DFT results

formula; space group; system; theory; remark; calculated VBM–CBM gap [eV]; measured
La2FeSn; R3m; -; LDA (VWN); not the ground state; 0.0; -
triclinic HSbSe; P-1; -; r²SCAN+rVV10; -; 0.0; -
orthorhombic Cl3FRb2V; Immm; ε = +2.4% along [001], all other strain components zero; HSE06 hybrid DFT; not the ground state; 3.2; -
monoclinic Ag3AlGa2Se6; C2; -; HSE06 hybrid DFT; -; 1.2; -
orthorhombic Ag3Si; Cmmm; -; DFT-LDA; -; 0.0; -
trigonal BaLaP2Pd2; P-3m1; -; DFT-LDA; -; 0.0; -
cubic BeO; Pm-3n; under 10 GPa; DFT (PBEsol); -; 5.3; BeO (P63mc) at ambient pressure: band gap = 10.6 eV
AgHfVO5; C2/c; -; r2SCAN meta-GGA; doubtful: it relaxed to a cell whose proportions differ from the given one's by over 8%; 2.3; -
AgZn2I5; P1; at 3 GPa; HSE06 hybrid DFT; -; 3.2; -
orthorhombic AlH8InNa2; Amm2; -; DFT (PBEsol); -; 4.1; -
Nb3VPt6Zn2; I4mm; -; DFT (PBEsol); -; 0.0; -
AgAlS2; P3m1; +1% biaxial strain in the (10-10) plane; HSE06 hybrid DFT; -; 2.7; AgAlS2 (I-42d): band gap = 3.19 eV (the energy of the direct band-edge exciton, at 300 K, by thermoreflectance spectroscopy, on a single crystal)